L12 TiNi3 (space group Pm-3m) by r²SCAN (remark: without LO-TO splitting) => highest-frequency Γ mode without LO–TO splitting 282 cm⁻¹
Sn3S (space group R-3c) by HSE06 (remark: without LO-TO splitting) => highest-frequency Γ mode without LO–TO splitting 148 cm⁻¹
γ-TiAl by AM05 (remark: without LO-TO splitting) => highest-frequency Γ mode without LO–TO splitting 322 cm⁻¹
CrCu$_2$Pd (space group P4/mmm, No. 123) by HSE12 (remark: without LO-TO splitting) => highest-frequency Γ mode without LO–TO splitting 239 cm⁻¹
NiBi2 (space group C2/m), +2.4% uniaxial strain along [001] by PET-OMat-S (machine-learned potential) (remark: without LO-TO splitting) => highest-frequency Γ mode without LO–TO splitting 202 cm⁻¹
BiSeI (space group P6$_3$mc, No. 186) by HSE06+D3 (remark: without LO-TO splitting) => highest-frequency Γ mode without LO–TO splitting 181 cm⁻¹ [expt.: BiSeI (Pnma): highest zone-centre phonon 181 cm⁻¹ (film, Raman)]
Cu$_2$CdGeS$_2$Te$_2$ (space group Fmm2, No. 42) by PBEsol (remark: without LO-TO splitting) => highest-frequency Γ mode without LO–TO splitting 306 cm⁻¹
InCu2Sn4 (space group R-3m), on the lattice of AgCu2Sn4 by r²SCAN (remark: without LO-TO splitting) => highest-frequency Γ mode without LO–TO splitting 175 cm⁻¹
BeCdSe2 (space group Pmc21) by PBEsol (remark: without LO-TO splitting) => highest-frequency Γ mode without LO–TO splitting 519 cm⁻¹
ZrN (space group P-62m, No. 189) by HSE06 (remark: without LO-TO splitting) => highest-frequency Γ mode without LO–TO splitting 710 cm⁻¹
Zr3Co (space group Cmcm), +0.75% shear strain between [010] and [001] by r²SCAN (remark: without LO-TO splitting) => highest-frequency Γ mode without LO–TO splitting 217 cm⁻¹
beta-Sn, uniaxially strained by -0.5% along [001] by LDA+SOC (remark: without LO-TO splitting) => highest-frequency Γ mode without LO–TO splitting 134 cm⁻¹ [expt.: unstrained Sn (β-Sn, I41/amd): highest zone-centre phonon 132.5 cm⁻¹ (Γ5 mode, neutron scattering)]
LuTiN$_2$ (space group R-3m, No. 166), cell parameters taken from YTiN$_2$ by PBEsol (remark: without LO-TO splitting) => highest-frequency Γ mode without LO–TO splitting 569 cm⁻¹
WMoS4 (space group P-6m2), -1% uniaxial strain along [11-20] by BEEF-vdW (remark: without LO-TO splitting) => highest-frequency Γ mode without LO–TO splitting 456 cm⁻¹
Sc$_3$C$_2$ (space group R-3m, No. 166) by r²SCAN (remark: without LO-TO splitting) => highest-frequency Γ mode without LO–TO splitting 618 cm⁻¹
CaZnGa2Al (space group I-4m2), -1.5% biaxial strain in the (001) plane by PBEsol (remark: without LO-TO splitting) => highest-frequency Γ mode without LO–TO splitting 283 cm⁻¹